- OsCa2LiH6 (space group Fm-3m, #225): DFT (r2SCAN) magnetization M 0.0 Bohr magnetons per atom
- HfSb2Se5 (space group P-3m1, #164): r²SCAN+D4 smallest separation ΔE_min to the next band for near-edge hole states 0.68 eV, lowest hole effective mass in any crystal direction 0.41 mₑ, hole effective mass in the heaviest direction 0.64 mₑ, energy separation to the next band at the valence band maximum 1.22 eV, mean conduction-band effective mass parallel to the layers 0.45 mₑ
- SnRb2O3 (space group Cmcm, #63): DFT (r2SCAN) mean atomic volume 19 Å³/atom
- CrRb2O4 (space group Pnma, #62): hybrid DFT (HSE06) calculated band-gap energy 4.6 eV
- Na3PdC2 (space group P-31m): DFT (r2SCAN) magnetization M 0.0 Bohr magnetons per atom
- Hf4Cs8AsF21 (space group P3m1, #156): DFT (r2SCAN) (remark: without LO-TO splitting) maximum zone-center phonon frequency (no LO-TO splitting) 579 cm^-1
- SrRhN (space group P42/mmc): r²SCAN+rVV10 calculated band-gap energy 0.0 eV
- MgAlSiN3 (space group P21): DFT-PBEsol mean atomic volume 11 Å³/atom
- TlLa3N (space group Pm-3m, #221): DFT (r2SCAN) ρ_calc 7.80 g cm⁻³, ΔE vs. competing phases -108 meV per atom, crystal binding energy relative to isolated atoms 4.72 eV/atom, total DOS at the Fermi energy 0.44 per eV per atom
- AlGeTe (space group R-3m, #166): r²SCAN+D4 ΔH_f -0.3 eV/atom
- ZnCN2 (space group I-42d): DFT (r2SCAN) mean atomic volume 13 Å³/atom; vs observed: volume 13.16 Å³/atom (293 K, diffraction)
- Cu5NaS3 (space group P6_322, #182): DFT (r2SCAN) calculated band-gap energy 0.0 eV; vs observed: optical gap 0.49 eV (hydrothermally synthesised, diffuse reflectance)
- SrZn2As2 (space group P-3m1), element: Sr: r²SCAN, harmonic RMS displacement of Sr along one axis at 298 K (r2SCAN) 0.094 Å
- YF3 (space group P-3m1, #164): DFT (r2SCAN) ρ_calc 4.15 g cm⁻³, ΔE vs. competing phases 67 meV per atom, crystal binding energy relative to isolated atoms 6.11 eV/atom; vs observed: YF3 (Pnma): cohesive energy 6.14 eV per atom (heats of formation); YF3 (orthorhombic, Pnma): density 5 g/cm³
- Pt3Zn2O8 (space group C2/m, #12): r²SCAN, from the elastic constants v_L (polycrystal) 4.82 km/s, polycrystalline transverse sound velocity 2.37 km/s, Debye temperature (T_D) derived from the elastic tensor 335 K
- CaBe2N2 (space group P-3m1): hybrid DFT (HSE06) calculated band-gap energy 3.1 eV
- BiPbNb6 (space group Pm-3, #200): DFT (r2SCAN) magnetization M 0.0 Bohr magnetons per atom
- Rh9Y4Ge5 (space group R-3m, #166): DFT (r2SCAN) ρ_calc 8.93 g cm⁻³, ΔE vs. competing phases 13 meV per atom, crystal binding energy relative to isolated atoms 5.62 eV/atom, total DOS at the Fermi energy 0.47 per eV per atom
- LiGeCl3 (space group R3c, #161): hybrid DFT (HSE06) calculated minimum vertical gap between the valence and conduction bands 3.27 eV
- PbTlAu3Sb2 (space group R-3m, #166): DFT (r2SCAN) mean atomic volume 27 Å³/atom
- Zr2RuSi2 (space group P4/mbm): PBEsol, at 300 K with vibrations PBEsol volume at room temperature including vibrational effects 16.46 Å³/atom
- Mg2K2H3F3 (space group R-3m, #166): r²SCAN+rVV10 ρ_calc 2.48 g cm⁻³, ΔE vs. competing phases 14 meV per atom, crystal binding energy relative to isolated atoms 3.50 eV/atom
- OsV14Sb (space group Pm-3m, #221): DFT-PBEsol ΔH_f -0.1 eV/atom
- AgCsCl2 (space group I-4m2, #119): r²SCAN+rVV10 magnetization M 0.0 Bohr magnetons per atom